DFT results

We ran PBEsol on rubidium silver oxide (RbAgO) (#139) (-0.5% biaxial strain in the (001) plane) and found that its atomic volume is 24 Å³ per atom. Experiment gives unstrained RbAgO (I4/mmm) a volume of 23.74 Å³/atom (diffraction).
When tantalum niobium carbide (TaNb₂C₃) (#12) (C2/m order with 39% unlike pairs) is calculated with r2SCAN, the density of states within about 0.4 eV of the Fermi energy is 0.396 states/eV per atom and the relative energy vs. the C2/m ordering with 44% heteroatomic pairs is 0.291 meV atom⁻¹.
We ran PBE on ordered Sc₀.₅In₀.₅N (#166) (+0.5% biaxial strain in the (0001) plane) and found that its lattice strain Δd/d0 of the (0001) planes is -0.247 %.
We ran r2SCAN+SOC on ordered Hf₀.₅Ti₀.₅Te₂ (#115) (remark: doubtful) and found that its density of states within about 0.2 eV of the Fermi energy is 0.251 states/eV per atom.
We ran HSE06@PBE on sodium magnesium yttrium selenide (Na₃MgYSe₄) (#215) and found that its calculated electronic band gap is 3.0 eV.
When indium monotelluride (#225) (-2.4% biaxial strain in the (001) plane) is calculated with PBEsol, the atomic volume is 28 Å³ per atom. Measurements on unstrained InTe (Fm-3m) find a volume of 29.22 Å³/atom (diffraction).
When TlInP2 (R3m) (+2% biaxial strain in the (11-20) plane, other dimensions held) is calculated with r2SCAN, the calculated electronic band gap is 0.0 eV.
When Hf3WTi2N6 (C2/m) (on the lattice of Hf3ZrTi2N6) is calculated with r2SCAN, the mean NN distance is 2.185 Å and the mean distance between the tungsten site and the 6 closest atoms is 2.268 Å.